compound	symmetry	expt.	method	net magnetization [μB/atom]
orthorhombic Ba₄MnGa₂S₆F₄	Cmce	-	DFT (r2SCAN)	0.00
SrCuF4	I4/mcm	-	DFT (r2SCAN)	0.00
spinel MnSc₂Se₄	-	saturation moment per atom = 0.6786 μB (single crystal, in a saturating field, 0.5 K, pulsed-field magnetization to 23 T)	DFT (r2SCAN)	0.00
Ta2MoO6	C2/m	-	DFT (r2SCAN)	0.00
Ti4O7	P1	-	r²SCAN+U	0.00
double perovskite La₂NiIrO₆	-	-	DFT (r2SCAN)	0.30
monoclinic MgNb₃O₈	Cm	-	DFT (r2SCAN)	0.00
monoclinic MoO2	P21/c	-	DFT (r2SCAN)	0.00
Magnéli phase Ti6O11	P-1	-	r²SCAN+U	0.00
rhombohedral Y₃MoO₆	R3̄	-	r²SCAN+U	0.00
monoclinic MnTc₂O₈	C2/m	-	r²SCAN+rVV10	0.00
tetragonal Gd₂BiO₂	I4/mmm	-	DFT (r2SCAN)	0.00
triclinic Sc₂VO₅	P1	-	r²SCAN+U	0.12
SrLaO2(O2)	Cm	-	DFT (r2SCAN)	0.17
monoclinic manganese(II) pyroarsenate (Mn₂As₂O₇)	C2/m	-	r²SCAN+U	0.00
La2Mn3Cu9P7	P-6	-	DFT (r2SCAN)	0.23